Simulation summary

r2SCAN run on B₂BaIrRh (space group I4̄m2) finished: volume = 17.6 Å^3/atom
PBEsol run on ZrAlNb2C3 (space group Cm) finished: volume = 12.6 Å^3/atom
PET-MAD-S 1.6 (machine-learned potential) run on LaPt₆Sb (space group P4/mmm) finished: volume = 17.7 Å^3/atom
PBEsol run on Mg₅Ni (space group P4/mmm) finished: volume = 19.3 Å^3/atom
PBEsol run on RbS₂Se (space group P1) finished: volume = 29.0 Å^3/atom
MACE-MPA-0 (machine-learned potential) run on lithium orthotantalate (space group I4̄3m) finished: volume = 9.6 Å^3/atom; vs measured: Li3TaO4 (C2/c): volume = 9.43 Å³/atom (293 K, diffraction)
PBEsol run on HfNb2VN4 (space group P3m1) finished: volume = 10.2 Å^3/atom
HSE06 run on Mg2HgZnS4 (space group P3m1) finished: volume = 22.8 Å^3/atom
MACE-MPA-0+D3(BJ) (machine-learned potential) run on ClHOTh (space group R3̄m) finished: volume = 16.0 Å^3/atom
r2SCAN run on AlGaRu₈TaZr₅ (space group P2/m) finished: volume = 16.2 Å^3/atom
r²SCAN+rVV10 run on Ti3Cu2In3 (space group P-62m) finished: volume = 17.0 Å^3/atom
PET-OMat-S (machine-learned potential) run on iron (space group P6/mmm) finished: volume = 10.7 Å^3/atom; vs measured: Fe (Im-3m): volume = 11.64 Å³/atom (10 K, diffraction)